Simulation summary

When C₄H₁₄I₆N₂Pb (P2₁/c, No. 14) is calculated with r²SCAN shifted to the HSE06 gap + spin-orbit coupling, the long-wavelength index of refraction is 2.09, the electronic contribution to the dielectric constant is 4.37, the refractive index at a wavelength of 589 nm is 2.28, the Δn (long-wavelength limit) is 0.115, the birefringence Δn at 589 nm is 0.145 and the direct absorption onset at α = 1 μm⁻¹ is 2.00 eV.

We ran r²SCAN+rVV10 shifted to the HSE06 gap on Sc(OH)I2·5H2O (P-1) and found that its long-wavelength index of refraction is 1.69, its electronic contribution to the dielectric constant is 2.85, its refractive index at a wavelength of 589 nm is 1.72, its Δn (long-wavelength limit) is 0.055, its birefringence Δn at 589 nm is 0.057 and its reciprocal dispersive power is 34.

We ran r²SCAN+rVV10 shifted to the HSE06 gap on C15H10BBrF2N2 (P-1) and found that its long-wavelength index of refraction is 2.01, its electronic contribution to the dielectric constant is 4.04, its refractive index at a wavelength of 589 nm is 2.49, its Δn (long-wavelength limit) is 0.651, its birefringence Δn at 589 nm is 1.595 and its direct absorption onset at α = 1 μm⁻¹ is 2.27 eV.

We ran r²SCAN+rVV10 shifted to the HSE06 gap on C₁₂H₁₄AgF₆N₆Sb (C2/c, No. 15) and found that its long-wavelength index of refraction is 1.76, its electronic contribution to the dielectric constant is 3.10, its refractive index at a wavelength of 589 nm is 1.82, its Δn (long-wavelength limit) is 0.238, its birefringence Δn at 589 nm is 0.299 and its reciprocal dispersive power is 13.

When Li5NiMn2O8 (C2/m) is calculated with r²SCAN+U shifted to the HSE06 gap, the long-wavelength index of refraction is 2.25, the electronic contribution to the dielectric constant is 5.07, the refractive index at a wavelength of 589 nm is 2.38, the Δn (long-wavelength limit) is 0.201, the birefringence Δn at 589 nm is 0.246 and the reciprocal dispersive power is 11.

When SrIn₂SnCl₆ (R3, No. 146) is calculated with r²SCAN+rVV10 shifted to the HSE06 gap, the long-wavelength index of refraction is 2.08, the electronic contribution to the dielectric constant is 4.31, the refractive index at a wavelength of 589 nm is 2.18, the Δn (long-wavelength limit) is 0.073, the birefringence Δn at 589 nm is 0.121 and the reciprocal dispersive power is 14.

We ran r²SCAN+rVV10 shifted to the HSE06 gap on C₁₆H₁₈BrNO₂ (P2₁, No. 4) and found that its long-wavelength index of refraction is 1.74, its electronic contribution to the dielectric constant is 3.02, its refractive index at a wavelength of 589 nm is 1.77, its Δn (long-wavelength limit) is 0.229, its birefringence Δn at 589 nm is 0.253 and its reciprocal dispersive power is 28.

When RaZn₂Si₂O₇ (Cmcm, No. 63) is calculated with r²SCAN shifted to the HSE06 gap, the long-wavelength index of refraction is 1.67, the electronic contribution to the dielectric constant is 2.80, the refractive index at a wavelength of 589 nm is 1.69, the Δn (long-wavelength limit) is 0.032, the birefringence Δn at 589 nm is 0.034 and the reciprocal dispersive power is 60.

When BiMnSe₂I (C2/m, No. 12) is calculated with r²SCAN+rVV10 shifted to the HSE06 gap, the long-wavelength index of refraction is 3.09, the electronic contribution to the dielectric constant is 9.53, the refractive index at a wavelength of 589 nm is 3.58, the Δn (long-wavelength limit) is 0.261, the birefringence Δn at 589 nm is 0.440 and the direct absorption onset at α = 1 μm⁻¹ is 2.43 eV.

We ran r²SCAN shifted to the HSE06 gap on SnTa(PO4)3 (R3c) and found that its long-wavelength index of refraction is 1.66, its electronic contribution to the dielectric constant is 2.75, its refractive index at a wavelength of 589 nm is 1.68, its Δn (long-wavelength limit) is 0.006, its birefringence Δn at 589 nm is 0.007 and its reciprocal dispersive power is 42.

We ran r²SCAN+rVV10 shifted to the HSE06 gap on KGdThTe₆ (Amm2, No. 38) and found that its long-wavelength index of refraction is 3.16, its electronic contribution to the dielectric constant is 10.0, its refractive index at a wavelength of 589 nm is 3.25, its Δn (long-wavelength limit) is 1.202, its birefringence Δn at 589 nm is 1.038 and its direct absorption onset at α = 1 μm⁻¹ is 1.10 eV.

When orthorhombic zinc monoantimonide (Pbca, No. 61) is calculated with r²SCAN shifted to the HSE06 gap, the long-wavelength index of refraction is 4.42, the electronic contribution to the dielectric constant is 19.6, the refractive index at a wavelength of 589 nm is 6.19, the Δn (long-wavelength limit) is 0.414, the birefringence Δn at 589 nm is 2.283 and the direct absorption onset at α = 1 μm⁻¹ is 1.06 eV. As measured, it has a refractive index of 4.25 (single crystal, along b, polarised mid-infrared interference fringes).

We ran r²SCAN shifted to the HSE06 gap on Sr₂BiScO₆ (Fm3̄m, No. 225) and found that its long-wavelength index of refraction is 1.98, its electronic contribution to the dielectric constant is 3.93, its refractive index at a wavelength of 589 nm is 2.03, its reciprocal dispersive power is 30, its direct absorption onset at α = 1 μm⁻¹ is 4.69 eV and its theoretical absorption onset relative to the band gap is 0.83 eV.

We ran r²SCAN shifted to the HSE06 gap on Na₃LiH₄ (Cmmm, No. 65) and found that its long-wavelength index of refraction is 1.69, its electronic contribution to the dielectric constant is 2.87, its refractive index at a wavelength of 589 nm is 1.74, its Δn (long-wavelength limit) is 0.004, its birefringence Δn at 589 nm is 0.005 and its reciprocal dispersive power is 19.

We ran r²SCAN shifted to the HSE06 gap on Na₂CeMgS₄ (P2/m, No. 10) and found that its long-wavelength index of refraction is 2.32, its electronic contribution to the dielectric constant is 5.37, its refractive index at a wavelength of 589 nm is 2.57, its Δn (long-wavelength limit) is 0.234, its birefringence Δn at 589 nm is 0.357 and its direct absorption onset at α = 1 μm⁻¹ is 2.42 eV.

When CaBiO₂(NO₃) (Imm2, No. 44) is calculated with r²SCAN+rVV10 shifted to the HSE06 gap, the long-wavelength index of refraction is 1.95, the electronic contribution to the dielectric constant is 3.80, the refractive index at a wavelength of 589 nm is 2.01, the Δn (long-wavelength limit) is 0.202, the birefringence Δn at 589 nm is 0.231 and the reciprocal dispersive power is 20.

When Cd2PAt (I-42d) is calculated with r²SCAN+rVV10 shifted to the HSE06 gap, the long-wavelength index of refraction is 2.63, the electronic contribution to the dielectric constant is 6.92, the refractive index at a wavelength of 589 nm is 2.93, the Δn (long-wavelength limit) is 0.034, the birefringence Δn at 589 nm is 0.041 and the direct absorption onset at α = 1 μm⁻¹ is 1.54 eV.

We ran r²SCAN shifted to the HSE06 gap on Th₂N₂S (P3̄m1, No. 164) and found that its long-wavelength index of refraction is 2.59, its electronic contribution to the dielectric constant is 6.72, its refractive index at a wavelength of 589 nm is 2.72, its Δn (long-wavelength limit) is 0.013, its birefringence Δn at 589 nm is 0.017 and its direct absorption onset at α = 1 μm⁻¹ is 3.49 eV.

When TlBiTe₂ (thallium bismuth telluride) (R3̄m, No. 166) is calculated with r²SCAN+rVV10 shifted to the HSE06 gap, the long-wavelength index of refraction is 4.82, the electronic contribution to the dielectric constant is 23.2, the refractive index at a wavelength of 589 nm is 7.83, the Δn (long-wavelength limit) is 0.002, the birefringence Δn at 589 nm is 0.210 and the direct absorption onset at α = 1 μm⁻¹ is 1.07 eV.

When CaSn₄Te₅ (Immm, No. 71) is calculated with r²SCAN+rVV10 shifted to the HSE06 gap, the long-wavelength index of refraction is 5.30, the electronic contribution to the dielectric constant is 28.1, the refractive index at a wavelength of 589 nm is 3.60, the Δn (long-wavelength limit) is 0.825, the birefringence Δn at 589 nm is 1.046 and the direct absorption onset at α = 1 μm⁻¹ is 0.77 eV.

When RbPbBr₃ (rubidium lead bromide) (Cmcm, No. 63) is calculated with r²SCAN shifted to the HSE06 gap + spin-orbit coupling, the long-wavelength index of refraction is 2.05, the electronic contribution to the dielectric constant is 4.21, the refractive index at a wavelength of 589 nm is 2.18, the Δn (long-wavelength limit) is 0.079, the birefringence Δn at 589 nm is 0.136 and the reciprocal dispersive power is 9.5.

When BaLa₂S₄ (Cmcm, No. 63) is calculated with r²SCAN+rVV10 shifted to the HSE06 gap, the long-wavelength index of refraction is 2.31, the electronic contribution to the dielectric constant is 5.35, the refractive index at a wavelength of 589 nm is 2.45, the Δn (long-wavelength limit) is 0.035, the birefringence Δn at 589 nm is 0.053 and the direct absorption onset at α = 1 μm⁻¹ is 2.80 eV.

We ran r²SCAN shifted to the HSE06 gap on RbAg₃Zn₄F₁₂ (Im3̄, No. 204) and found that its long-wavelength index of refraction is 1.61, its electronic contribution to the dielectric constant is 2.58, its refractive index at a wavelength of 589 nm is 1.62, its reciprocal dispersive power is 61, its direct absorption onset at α = 1 μm⁻¹ is 4.88 eV and its theoretical absorption onset relative to the band gap is 1.03 eV.

We ran r²SCAN shifted to the HSE06 gap on Li₄DyTm₃S₈ (R3̄m, No. 166) and found that its long-wavelength index of refraction is 2.32, its electronic contribution to the dielectric constant is 5.38, its refractive index at a wavelength of 589 nm is 2.43, its Δn (long-wavelength limit) is 0.095, its birefringence Δn at 589 nm is 0.117 and its reciprocal dispersive power is 16.

When BaPdO(AsO₄) (C2/c, No. 15) is calculated with r²SCAN shifted to the HSE06 gap, the long-wavelength index of refraction is 2.94, the electronic contribution to the dielectric constant is 8.63, the Δn (long-wavelength limit) is 2.485, the birefringence Δn at 589 nm is 1.080, the direct absorption onset at α = 1 μm⁻¹ is 1.49 eV and the theoretical absorption onset relative to the band gap is 0.00 eV.

We ran r²SCAN shifted to the HSE06 gap on SrYb(OH)₂Br₂ (P3m1, No. 156) and found that its long-wavelength index of refraction is 1.79, its electronic contribution to the dielectric constant is 3.20, its refractive index at a wavelength of 589 nm is 1.86, its Δn (long-wavelength limit) is 0.015, its birefringence Δn at 589 nm is 0.016 and its direct absorption onset at α = 1 μm⁻¹ is 2.45 eV.

We ran r²SCAN shifted to the HSE06 gap on AgCuZrS3 (Pnma) and found that its long-wavelength index of refraction is 2.93, its electronic contribution to the dielectric constant is 8.61, its refractive index at a wavelength of 589 nm is 3.40, its Δn (long-wavelength limit) is 0.358, its birefringence Δn at 589 nm is 0.690 and its direct absorption onset at α = 1 μm⁻¹ is 1.68 eV.

We ran r²SCAN+rVV10 shifted to the HSE06 gap on CeS2Br2 (C2/m) and found that its long-wavelength index of refraction is 2.31, its electronic contribution to the dielectric constant is 5.34, its refractive index at a wavelength of 589 nm is 3.14, its Δn (long-wavelength limit) is 0.208, its birefringence Δn at 589 nm is 1.664 and its direct absorption onset at α = 1 μm⁻¹ is 1.85 eV.

We ran r²SCAN shifted to the HSE06 gap on Ag8SnSe6 (Pmn21) and found that its long-wavelength index of refraction is 3.01, its electronic contribution to the dielectric constant is 9.08, its refractive index at a wavelength of 589 nm is 3.24, its Δn (long-wavelength limit) is 0.024, its birefringence Δn at 589 nm is 0.123 and its direct absorption onset at α = 1 μm⁻¹ is 0.95 eV.

When gamma-Na₂UF₆ is calculated with r²SCAN+U shifted to the HSE06 gap, the long-wavelength index of refraction is 1.49, the electronic contribution to the dielectric constant is 2.23, the refractive index at a wavelength of 589 nm is 1.50, the Δn (long-wavelength limit) is 0.030, the birefringence Δn at 589 nm is 0.030 and the reciprocal dispersive power is 69.

We ran r²SCAN shifted to the HSE06 gap on YRuH5 (Immm) and found that its long-wavelength index of refraction is 2.62, its electronic contribution to the dielectric constant is 6.85, its refractive index at a wavelength of 589 nm is 2.79, its Δn (long-wavelength limit) is 0.236, its birefringence Δn at 589 nm is 0.268 and its direct absorption onset at α = 1 μm⁻¹ is 2.49 eV.

When AgNb₄O₉(AsO₄) (Cmcm, No. 63) is calculated with r²SCAN shifted to the HSE06 gap, the long-wavelength index of refraction is 2.06, the electronic contribution to the dielectric constant is 4.23, the refractive index at a wavelength of 589 nm is 2.12, the Δn (long-wavelength limit) is 0.159, the birefringence Δn at 589 nm is 0.179 and the reciprocal dispersive power is 23.